Calculated properties

PBEsol gives CdAl2S4 (Fd-3m) (using the ZnAl2S4 cell parameters) (remark: without LO-TO splitting) a highest phonon wavenumber at q = 0 (without LO–TO splitting) of 493 cm-1. Experiment gives CdAl2S4 (I-4) a highest zone-centre phonon of 447 cm⁻¹ (at room temperature, by Raman scattering, on a single crystal). SevenNet-0 (machine-learned potential) gives HfTi2Nb3N6 (C2/m) (remark: without LO-TO splitting) a highest phonon wavenumber at q = 0 (without LO–TO splitting) of 564 cm-1.